Computed values

| formula | symmetry | case | method | remark | result | expt. |
|---|---|---|---|---|---|---|
| Bi4Sb2Te9 | Cm, monoclinic | - | PET-OMat-S+D3(BJ) (machine-learned potential) | - | incompressibility 36 GPa | - |
| CdTiSeO6 | P-31c | on the lattice of CdTiTeO6 | HSE06 hybrid DFT | - | calculated lowest direct bandgap 3.403 eV | - |
| ZrRuSi | P4/nmm | - | MACE-MPA-0 (machine-learned potential) | - | volume 17.4 Å³/atom | ZrRuSi (P-62m): volume = 15.78 Å³/atom (diffraction) |
| PbSn4O9 | C2, monoclinic | - | evGW@r2SCAN | - | calculated Eg 4.67 eV | - |
| TlAuS2 | Cmcm, orthorhombic | - | TASK | - | average electron effective mass 0.57 m_0 | - |
| TiSnTaSe6 | P3m1, trigonal | - | rVV10 | - | lowest optical-branch frequency at the BZ center (negative for an imaginary mode) 19.27 cm-1 | - |
| BaVO3 | Pm-3m, cubic | - | SCAN | doubtful | maximum site-projected spin moment 1.056 μ_B | - |
| ordered InP0.2Sb0.8 | Cmmm, orthorhombic | - | PET-OMAD-S (machine-learned potential) | - | volume 25.9 Å³/atom | - |
| As2S2Se | R-3m, rhombohedral | - | SOGGA | - | average electron effective mass 0.17 m_0 | - |
| BeZnTe2 | P-4m2, tetragonal | - | HSE06@PBE | - | calculated lowest direct bandgap 2.748 eV | - |
| Hf5Ru3 | P4/mmm, tetragonal | - | HSE06 hybrid DFT | - | elastic modulus C33 282.9 GPa; elastic modulus C44 85.70 GPa; Hill-averaged Poisson ratio 0.266; longitudinal wave speed cL in a polycrystal 4.675 km s⁻¹; vt (polycrystal) 2.640 km s⁻¹; Debye temperature ΘD from the average sound velocity 333.1 K | - |
| Cd2AsN3 | Cmc21, orthorhombic | - | MACE-MPA-0 (machine-learned potential) | - | volume 14.8 Å³/atom | - |
| Rn | P63/mmc, hexagonal | - | rVV10 | - | harmonic mean of the directional hole effective masses 0.919 m_0 | - |
| BeCd2HgS4 | I-42m, tetragonal | - | DFT (PBEsol) | - | average electron effective mass 0.15 m_0 | - |
| Li2TlICl2 | I-42m, tetragonal | - | DFT-LDA | - | formation energy per atom -1.58 eV atom⁻¹ | - |
| BaCdO2 | P4/nmm | - | mBJ | - | average electron effective mass 0.35 m_0 | - |
| L12 VRh3 | - | -1.6% (001) biaxial strain | vdW-DF-C09 | doubtful: the average over energy may be far from the value at the Fermi level itself, and can even change the other way | density of states within about 0.2 eV of the Fermi energy 0.589 states/eV per atom | - |
| LiTaS3 | Pnma, orthorhombic | - | r2SCAN meta-GGA | - | harmonic mean of the directional hole effective masses 0.873 m_0 | - |
| Mn3Zn11 | Immm, orthorhombic | -2% (001) biaxial strain | optPBE-vdW | - | density of states within about 0.4 eV of the Fermi energy 0.516 states/eV per atom; spin polarisation near the Fermi level -26.47 %; maximum site-projected spin moment 3.096 μ_B | - |
| Ti3Fe2Pt | P4/mmm, tetragonal | - | EAM (force field) | doubtful: it relaxed to a cell whose proportions differ from the given one's by over 8% | elastic modulus C44 83.11 GPa; Hill-averaged Poisson ratio 0.376; longitudinal wave speed cL in a polycrystal 4.775 km s⁻¹; vt (polycrystal) 2.131 km s⁻¹; Debye temperature ΘD from the average sound velocity 291.9 K | - |
| Sr3HfMn2O9 | P-3m1 | - | HSE06 hybrid DFT | - | volume 11.7 Å³/atom | - |
| InGa4AlAs6 | Pmm2, orthorhombic | fixed InGa4AlP6 cell | DFT (PBEsol) | - | median optical excitation energy 4.269 eV | - |
| AgZrNO | P4/mmm, tetragonal | at p = 2.5 GPa | DFT (PBEsol) | - | volume 11.9 Å³/atom | - |
| MnNi5 | C2/m, monoclinic | - | DFT (PBEsol) | - | D_calc 9.071 g/cm^3; average distance from each atom to its closest neighbor 2.449 Å; unit cell dimension a 10.70 Å; b 2.480 Å; c-axis lattice parameter 4.945 Å; angle β between the conventional lattice vectors a and c 103.5 deg | - |